Computed values

| Formula | Space group | Functional | Remark | Formation energy from the elements [eV atom⁻¹] | lab value |
|---|---|---|---|---|---|
| Cs2CoF5 | P4/mmm | MS1 | doubtful: it includes the strain energy of another functional's geometry | -2.41 | - |
| TiNi2In | P4/mmm, no. 123 | PET-OMat-S (machine-learned potential) | - | -0.32 | TiNi2In (Fm-3m): formation enthalpy -114 kJ/mol (by high-temperature direct reaction calorimetry) |